crystal  symmetry  system  theory  remark  result  measured
MgBeSe2  Cm  -  DFT-PBEsol  -  volume per atom 21.1 Å³/atom  -
cubic Al3Y  Pm-3m  on the lattice of Mg3Y  DFT-r2SCAN  doubtful  mean magnitude of the group velocity on the Fermi surface 5.823 10⁵ m/s  -
cubic perovskite SrFeO3  Pm-3m  -  DFT-r2SCAN  -  average DOS within approximately ±0.2 eV of the Fermi level 0.167 states/eV per atom; maximum atom-resolved spin moment 3.279 μ_B  ordered moment = 2.96 μB (for Fe, at 2 K, by neutron diffraction, on a single crystal)
tetragonal RbLiZnS2  I-4m2  -  DFT-PBEsol  -  ΔHf -1.15 eV/atom  -
monoclinic Mg5S4Se  C2/m  -  DFT-HSE06  -  ΔHf -1.55 eV/atom  -
hexagonal Cs2AgAuTe2  P-6m2  -1% uniaxial strain along [0001]  PET-OMat-S+D3(BJ) (machine-learned potential)  without LO-TO splitting  top zone-centre optical mode 141 cm^-1  -
orthorhombic Ba2Br5  Ibam  -  HSE12  -  volume per atom 33.1 Å³/atom  -
2H-SiC  P63mc  +2.4% uniaxial strain along [1-100]  DFT-HSE06  -  calculated VBM–CBM gap 3.23 eV  unstrained SiC (2H, P63mc): band gap = 3.3 eV (298 K, indirect, approximate)
orthorhombic CdSnO3  Pnma  -  DFT (LDA)  -  calculated VBM–CBM gap 0.79 eV  band gap = 3.0 eV (powder)
rhombohedral Ga4Bi3As  R3m  -  DFT-r2SCAN  metallic, and in good metals electrons carry most of the heat; the lattice part leaves out scattering by electrons, so may be too high  lowest optical phonon frequency at Γ (imaginary shown as negative) 28.64 cm^-1; average lattice thermal conductivity at room temperature 8.571 W/(m K); phonon thermal conductivity perpendicular to the c-axis at room temperature 9.068 W/(m K); lattice thermal conductivity in the c direction at room temperature 7.577 W/(m K); isotopically pure lattice thermal conductivity κ_pure at room temperature, averaged over x, y and z 8.629 W/(m K)  -
cubic Lu2Si2O7  Fd-3m  -  OFR2  -  direction-averaged hole mass mh (harmonic mean) 1.353 m₀  -
Li4IClBr2  I-4  -  DFT-PBEsol  without LO-TO splitting  top zone-centre optical mode 369 cm^-1  -
Nb2Si3C5  P3m1  -  DFT-r2SCAN  -  lowest optical phonon frequency at Γ (imaginary shown as negative) 66.64 cm^-1  -
rhombohedral Li4NCl  R-3m  -0.5% biaxial strain in the (0001) plane  DFT (LDA)  -  calculated VBM–CBM gap 1.60 eV  -
B3AlN2As2  Cm  -  DFT (LDA)  -  ΔHf -0.39 eV/atom  -
orthorhombic Ba2Ru2RhAuB4  C222  -  vdW-DF3-opt2  -  average DOS within approximately ±0.2 eV of the Fermi level 0.208 states/eV per atom  -
RbHS  Cmcm  at 6 GPa  r2SCAN+D3(BJ)-ATM  -  lowest optical phonon frequency at Γ (imaginary shown as negative) -189.7 cm^-1; mean electronic dielectric constant ε∞ 3.341; n_avg (long-wavelength limit, mean over directions) 1.828  -
wulfenite (PbMoO4)  I41/a  at 6 GPa  AM05  -  volume per atom 13.7 Å³/atom  PbMoO4 (I41/a) at ambient pressure: volume = 14.88 Å³/atom (diffraction)
SnGe3Se2Te2  Cm  -  DFT-HSE06  -  calculated minimum direct band gap 0.800 eV; direction-averaged hole mass mh (harmonic mean) 0.207 m₀  -
monoclinic Cd4Hg2S3TeSe2  Cm  -1.2% biaxial strain in the (001) plane  DFT-PBEsol  -  elastic strain energy 2.089 meV atom⁻¹; avg. in-plane stress (+ = tension) -1.020 GPa  -
alpha-RbN3  -  -  optPBE-vdW  -  calculated minimum direct band gap 4.186 eV  -
Pb2GeSiO8  C2/m  -  DFT-r2SCAN  without LO-TO splitting  top zone-centre optical mode 763 cm^-1  -
ZrAlSb2  Amm2  -  PET-OMat-S (machine-learned potential)  -  bulk modulus K 76 GPa  -
tetragonal BeMgSn2As4  I-42m  -  rVV10  -  elastic tensor component C44 37.62 GPa; polycrystalline Poisson's ratio ν (Hill average) 0.274; longitudinal sound velocity vl (polycrystalline) 4.446 km s⁻¹; aggregate shear-wave velocity VS 2.481 km s⁻¹; elastic Debye temperature θD 277.8 K  -